Crystal	Symmetry	Case	Theory	Remark	Result	observed
rocksalt scandium mononitride	Fm-3m, cubic	-	DFT (PBEsol)	-	volume 11.2 Å³ per atom	volume = 11.46 Å³/atom (diffraction)
wurtzite BP	P63mc	Si substituting for P, 1 in 18	DFT (PBEsol)	-	lattice constant a 3.181 Å; lattice constant c 5.291 Å; mean distance from the doped site to its 4 nearest neighbours 2.013 Å; change in volume per atom 0.327 %	-
B20 MnSi	P213	(001) surface, 8.9 Å film	DFT-LDA	-	work function 4.57 eV	-
yttrium monoselenide (YSe)	I4/mmm, tetragonal	v_Se^{0}, 32-atom supercell at -2% equibiaxial strain parallel to (001), Y-rich growth conditions	PET-MAD-S 1.6 (machine-learned potential)	-	formation energy -0.36 eV	-
Al2PAs (11-20) surface	R3m, rhombohedral	slab thickness = 7.9 Å	DFT (PBE)	-	computed band gap 1.25 eV	-
AlScN2 (010) surface	Cm, monoclinic	slab thickness = 15.2 Å	DFT (PBEsol)	-	ionization potential 4.27 eV	-
Ga3BAs4	P-43m	-	DFT (PBE)	-	computed widest gap near the Fermi level 0.531 eV; computed gap between filled and empty levels 0.531 eV	-
GaAl3P4	P-43m, cubic	v_P^{0}, 32 atoms per supercell, pure elements as reference	PBE+D4	doubtful: it includes the strain energy of another functional's geometry	formation energy 4.31 eV	-
zirconium titanate (ZrTiO4)	Pmn21, orthorhombic	(100)-oriented surface, slab thickness = 5.8 Å	MACE-MPA-0+D3(BJ) (machine-learned potential)	-	surface energy 0.48 J/m²	-
SnPdCuAg (100) surface	Pmn21, orthorhombic	slab thickness = 6.8 Å	DFT (PBE)	-	density of states within about 0.2 eV of the Fermi level 0.520 states/eV per atom	-
Sn2Sb2Te5 (010) surface	Cm, monoclinic	slab thickness = 6.2 Å	HSEsol	-	computed band gap 0.78 eV	-
copper(II) aluminate spinel	-	-	DFT (PBE)	-	largest spin moment on one atom 0.626 μB	-